Simulation summary

Experiment gives Ge6 Mn6 Y1 (P6/mmm) an ordered moment of 1.98 μB (for Mn, 2 K, neutron diffraction). Ge6 Mn6 Y1 [P6/mmm, #191] was studied in DFT (PBEsol), where its density of states N(E) averaged over approximately E<sub>F</sub> ± 0.4 eV equals 0.559 states/eV per atom, its spin polarization near the Fermi level equals 8.32 % and its largest local spin magnetic moment μ<sub>spin</sub> equals 2.011 Bohr magnetons.
a marcasite iron ditelluride(010) slab [Pnnm] (9.2 Å film) was studied in PW91 (remark: doubtful: it includes the strain energy of another functional's geometry), where its surface energy γ equals 1.00 J/m².